{"formula": "BeCdGe2As4", "sg": "I-4", "xc": "r²SCAN", "lattice thermal conductivity in its best direction at 300 K by the Boltzmann equation in r2SCAN [W/(m K)]": 15.13}
{"formula": "MgGaCrO4", "sg": "P4_122", "xc": "r²SCAN+U", "bulk modulus [GPa]": 199}
{"formula": "TlSrMg3V3O12", "sg": "C2/c", "xc": "r²SCAN", "formation energy [eV/atom]": -2.75}
{"formula": "HfO(SeO3)", "sg": "C2/c", "xc": "HSE", "theoretical band gap [eV]": 5.52}
{"formula": "Ca2V2O7", "sg": "P4_12_12", "xc": "r²SCAN", "density [g/cm³]": 3.25, "energy above competing phases [meV/atom]": 6, "cohesive energy [eV/atom]": 6.03}
{"formula": "Os2B", "sg": "P6_3/mmc", "xc": "r²SCAN", "density [g/cm³]": 18.69, "energy above competing phases [meV/atom]": 51, "cohesive energy [eV/atom]": 7.60, "states at Fermi level [per eV per atom]": 0.40}
{"formula": "Na2InIrS4", "sg": "R-3m", "xc": "r²SCANh", "theoretical least direct gap [eV]": 2.49, "density [g/cm³]": 5.24, "energy above competing phases [meV/atom]": 20}
{"formula": "MoB-type WB(001) surface", "xc": "r²SCAN", "work function [eV]": 4.56}
{"formula": "YRhTe(110) surface", "sg": "F-43m", "xc": "r²SCAN+rVV10", "surface energy [J/m2]": 1.21}
{"formula": "BiInS2(101) surface", "sg": "P2_1/m", "xc": "r²SCAN+rVV10", "work function [eV]": 4.78}
{"formula": "Ba6Sn2NBr", "sg": "P2_1/c", "xc": "r²SCAN", "volume [Å³/atom]": 39.5}
{"formula": "Nb2Ni(332) surface", "sg": "I4/mcm", "case": "without spin polarization", "xc": "r²SCAN", "work function [eV]": 4.18}
{"formula": "Nd2PdSi3", "sg": "P6/mmm", "xc": "r²SCAN", "remark": "4f moments left out", "net magnetic moment [μB/atom]": 0.00}
{"formula": "Sn2Sb2Se5", "sg": "P-3m1", "xc": "r²SCAN", "formation energy [eV/atom]": -0.33, "experiment": "Sn2Sb2Se5 (phase not stated): formation enthalpy -338.6 kJ/mol (298 K, EMF)"}
{"formula": "hexagonal BN", "xc": "r²SCAN", "electronic permittivity by r2SCAN": 3.88, "experiment": "electronic permittivity 4.95 (hexagonal, in the basal plane)"}
{"formula": "ZrAs", "sg": "Fm-3m", "xc": "isotropic Eliashberg theory in r²SCAN", "superconducting temperature by isotropic Eliashberg theory [K]": 7.1}
{"formula": "full-Heusler Fe2TiGe", "case": "temperature: 600, doping: 21", "xc": "scattering in proportion to the density of states in r²SCAN with spin-orbit coupling", "Seebeck coefficient with 10²¹ electrons per cm³ at 600 K, with scattering in proportion to the density of states [μV/K]": -215, "Seebeck coefficient with 10²¹ holes per cm³ at 600 K, with scattering in proportion to the density of states [μV/K]": 16}
{"formula": "YNi4Zn8", "sg": "I4/mmm", "xc": "r²SCAN", "bulk modulus [GPa]": 126}
{"formula": "alpha-MgH2", "sg": "P42/mnm", "xc": "HSE", "volume [Å³/atom]": 10.1, "experiment": "volume 10.27 Å³/atom (diffraction)"}
{"formula": "CaLa2Te4", "sg": "I-42d", "xc": "r²SCAN+rVV10", "density [g/cm³]": 6.11, "energy above competing phases [meV/atom]": 20, "cohesive energy [eV/atom]": 4.81}
{"formula": "MgGe(BO3)2", "sg": "R-3", "xc": "HSE", "formation energy [eV/atom]": -2.36}
{"formula": "Si4B30As4P", "sg": "P-1", "xc": "r²SCAN+rVV10", "energy above competing phases [meV/atom]": 24, "cohesive energy [eV/atom]": 5.93}
{"formula": "TaMoO4", "sg": "P2/c", "case": "temperature: 300", "xc": "r²SCAN+U", "remark": "without scattering by spins", "lattice thermal conductivity in its best direction at 300 K by the Boltzmann equation in r2SCAN+U [W/(m K)]": 23.19, "mean lattice thermal conductivity with one isotope of each element at 300 K by the Boltzmann equation in r2SCAN+U [W/(m K)]": 18.15, "lattice thermal conductivity along a at 300 K by the Boltzmann equation in r2SCAN+U [W/(m K)]": 16.07, "lattice thermal conductivity along b at 300 K by the Boltzmann equation in r2SCAN+U [W/(m K)]": 14.56, "lattice thermal conductivity along c at 300 K by the Boltzmann equation in r2SCAN+U [W/(m K)]": 23.15}
{"formula": "BaGa2SiS6", "sg": "P1", "xc": "r²SCAN", "density [g/cm³]": 3.55, "energy above competing phases [meV/atom]": -13, "cohesive energy [eV/atom]": 4.22, "experiment": "BaGa2SiS6 (trigonal, R3): density 3.622 g/cm³ (calculated from lattice parameters, X-ray)"}
{"formula": "NaFe3(SO4)2(OH)6", "sg": "C2", "xc": "r²SCAN+U", "theoretical least direct gap [eV]": 2.60}
{"formula": "KCdBr3", "sg": "R-3", "xc": "r²SCAN+rVV10", "density [g/cm³]": 3.95, "cohesive energy [eV/atom]": 2.72}
{"formula": "Ba3Mg2Cd4As6", "sg": "I4/mmm", "case": "carriers: both", "xc": "HSE", "electron mass in HSE06, in the lightest direction [mₑ]": 0.21, "electron mass in HSE06, in the heaviest direction [mₑ]": 17.14, "assured density-of-states mass of the electrons in HSE06 [mₑ]": 0.48, "complexity factor of the electrons in HSE06": 2, "assured complexity factor of the electrons in HSE06": 2, "least vertical distance from the electrons' band to the next, near its edge, in HSE06 [eV]": 0.12}
{"formula": "Fe3Rh(111) surface", "sg": "I4/mmm", "xc": "r²SCAN", "work function [eV]": 4.45}
{"formula": "HgGa4As4Te", "sg": "P1", "case": "(101) surface", "xc": "r²SCAN+rVV10", "surface energy [J/m2]": 0.66}
{"formula": "YGeAsO6", "sg": "P312", "xc": "r²SCAN", "density [g/cm³]": 5.45, "energy above competing phases [meV/atom]": 43, "cohesive energy [eV/atom]": 5.41}
{"formula": "W3C(10-14) surface", "sg": "R-3c", "xc": "r²SCAN", "work function [eV]": 4.20}
{"formula": "Be2PH", "sg": "P2_1/m", "xc": "r²SCAN+rVV10", "net magnetic moment [μB/atom]": 0.00}